{"formula": "In₂AlSb₃", "sg": "P3m1", "xc": "LDA", "theoretical smallest direct gap [eV]": 0.162}
{"formula": "ZB gallium arsenide", "case": "biaxial ε∥ = -1.5%, (001) plane", "xc": "GW (G₀W₀@PBE)", "theoretical smallest direct gap [eV]": 1.424, "experimental value": "unstrained GaAs (F-43m): band gap 1.4 eV (300 K)"}
{"formula": "magnesium germanium nitride (MgGeN₂)", "sg": "P3m1", "xc": "LDA", "theoretical smallest direct gap [eV]": 0.237, "experimental value": "MgGeN2 (Pna21): band gap 4.28 eV (film, optical transmittance)"}
{"formula": "PdZnF6", "sg": "R-3", "case": "on the lattice of PdCdF6", "xc": "HSE06@PBE", "theoretical smallest direct gap [eV]": 3.519}